Ta2PdS6 in No. 12, ε_biax = +1.5% in the (001) plane, all other strains zero | HSE06+D3(BJ) | calculated energy band gap: 0.45 eV; vs measured: Ta2PdS6 (C2/m): band gap 0.82 eV (nanostructure, 3 layers)
zinc metasilicate ilmenite, (10-10)-plane biaxial strain: -1% | HSE12 | calculated energy band gap: 6.60 eV